| compound | space group | case | functional | remark | result | measured |
|---|---|---|---|---|---|---|
| Ba2 Ca1 O6 W1 | No. 225 | +0.8% biaxial strain in the (001) plane | PET-MAD-S 1.6 (machine-learned potential) | - | energy relative to the unstrained cell 1.498 meV/atom; mean in-plane stress, positive in tension 2.058 GPa | - |
| ordered Zr<sub>0.25</sub>Ti<sub>0.75</sub>O<sub>2</sub> | No. 21 | -1% uniaxial strain along [001] | GFN1-xTB (tight binding) | - | energy relative to the unstrained cell 0.532 meV/atom; uniaxial stress, positive in tension -1.587 GPa | - |
| Si1 Zr1 | No. 62 | on the lattice of TiSi | WC | - | density of states within about 0.2 eV of the Fermi level 0.216 states/eV per atom | - |
| S2 Si1 | No. 14 | - | B3LYP | - | calculated band gap 4.4 eV | - |
| ordered Na<sub>0.6</sub>Li<sub>0.4</sub>Cl | No. 12 | - | PBE0@PBE | - | calculated band gap 7.4 eV | - |
| Co5 Pd1 | No. 187 | -2.4% biaxial strain in the (11-20) plane | PBE | - | density of states within about 0.2 eV of the Fermi level 0.906 states/eV per atom; spin polarisation near the Fermi level -65.79 %; largest spin moment on one atom 1.743 μB; mean in-plane stress, positive in tension -8.252 GPa | - |
| ordered InTe<sub>0.5</sub>Se<sub>0.5</sub> | - | atomically thin sheet | LDA | - | hole mass (harmonic mean over directions) 0.218 m_e | - |
| F4 Si1 | No. 139 | at 2 GPa | MS2 | - | hole mass (harmonic mean over directions) 2.175 m_e | - |
| C4 Ti2 W1 Zr1 | No. 166 | +3% biaxial strain in the (0001) plane | r2SCAN | - | calculated band gap 0.0 eV | - |
| Ge2 Th3 | No. 127 | -2.25% biaxial strain in the (001) plane | PBEsol | - | lowest optical phonon at the zone centre (negative if imaginary) 61.01 cm⁻¹ | - |
| ordered Cd<sub>0.5</sub>Zn<sub>0.5</sub>Te | No. 156 | +1.5% biaxial strain in the (0001) plane, other dimensions held | PBEsol+D3 | - | lowest optical phonon at the zone centre (negative if imaginary) 31.92 cm⁻¹ | - |
| ordered MgTe<sub>0.5</sub>Se<sub>0.5</sub> | No. 187 | - | PBE | - | elastic constant C33 110.2 GPa; elastic constant C44 17.58 GPa; Poisson's ratio (Hill average) 0.305; longitudinal speed of sound in a polycrystal 4.333 km/s; transverse speed of sound in a polycrystal 2.295 km/s; elastic Debye temperature 265.4 K | - |
| CrNbCSi | R3m | - | PET-OMat-S (machine-learned potential) | - | elastic constant C11 245.4 GPa; elastic constant C12 133.2 GPa; elastic constant C13 141.1 GPa; elastic constant C33 267.9 GPa; elastic constant C44 -3.75 GPa | - |
| Ag1 Ge1 Na1 S3 | No. 4 | - | PBE+D3(BJ) | doubtful | hole mass (harmonic mean over directions) 0.724 m_e | - |
| Ti1 Zn2 | No. 194 | - | BLYP | doubtful: it includes the strain energy of another functional's geometry | formation energy -0.1 eV/atom | - |
| Cu2 Mg1 Mn1 Ni2 | No. 36 | - | PBE | - | formation energy -0.1 eV/atom | - |
| In2TeP | R-3m | - | PBE | - | density of states within about 0.2 eV of the Fermi level 0.221 states/eV per atom; mean Fermi velocity 11.06 10⁵ m/s | - |
| wurtzite ZnS | P63mc | - | Stillinger-Weber (force field) | - | lowest optical phonon at the zone centre (negative if imaginary) 84.93 cm⁻¹ | - |
| K2NiF4-type Ca<sub>2</sub>SiO<sub>4</sub> | - | +1% biaxial strain in the (110) plane | vdW-DF-cx | - | energy relative to the unstrained cell 2.604 meV/atom; mean in-plane stress, positive in tension 3.806 GPa | - |
| Ba2TiSnO6 | P4/mmm | -1% biaxial strain in the (110) plane | SCAN | - | hole mass (harmonic mean over directions) 1.168 m_e | - |
| Br6 Cs2 Ge1 Sn1 | No. 83 | +2.4% biaxial strain in the (100) plane, other dimensions held | PBE | - | calculated band gap 0.5 eV | unstrained Br6 Cs2 Ge1 Sn1 (alloy, Pm-3m): band gap = 1.9 eV (diffuse reflectance) |
| CuPt-ordered Ga<sub>0.5</sub>Al<sub>0.5</sub>As | - | - | LDA | - | calculated band gap 0.7 eV | - |
| Mn2As | P4/nmm | - | PBEsol | - | volume 13 Å³/atom | volume = 14.86 Å³/atom (diffraction) |
| La1 N1 O2 Zr1 | No. 51 | - | r2SCAN | doubtful | hole mass (harmonic mean over directions) 0.661 m_e | - |
| O6 Pb2 Ru1 Sn1 | No. 87 | - | PBE | - | density 9.048 g/cm³; mean distance to the nearest neighbour 2.143 Å; lattice constant a 5.686 Å; lattice constant c 8.290 Å; mean distance from the Pb site to its 8 nearest neighbours 2.721 Å | - |
| ordered Cd<sub>0.5</sub>Hg<sub>0.5</sub>S | No. 115 | +1% uniaxial strain along [110] | MACE-MPA-0 (machine-learned potential) | without LO-TO splitting | highest zone-center phonon 254 cm-1 | - |
| KNbO3 | Pm-3m | -0.75% biaxial strain in the (110) plane | PBE | - | energy relative to the unstrained cell 1.933 meV/atom; mean in-plane stress, positive in tension -2.788 GPa | - |
| Cl1 Sc1 Te1 | - | atomically thin sheet, on the lattice of GaTeCl | PW91 | - | ionization potential 7.2 eV | - |
| As1 Ga1 In3 P3 | No. 25 | on the lattice of In3GaP3Sb | PBE | - | calculated smallest direct gap 0.186 eV | - |
| ordered Sn<sub>0.75</sub>Ge<sub>0.25</sub>O<sub>2</sub> | No. 12 | +3% biaxial strain in the (001) plane, other dimensions held | HSE06@PBE | - | calculated band gap 1.9 eV | - |
| Al1 Au1 O1 Se1 | No. 25 | - | PBE+D3(BJ) | - | density 7.702 g/cm³; mean distance to the nearest neighbour 2.237 Å; lattice constant a 2.773 Å; lattice constant b 3.145 Å; lattice constant c 7.883 Å; mean distance from the Au site to its 4 nearest neighbours 2.765 Å | - |
| Hf1 O4 Si1 | No. 216 | -2.4% uniaxial strain along [111] | r2SCAN+SOC | - | volume 23 Å³/atom | unstrained Hf1 O4 Si1 (I41/amd): volume = 10.73 Å³/atom (diffraction) |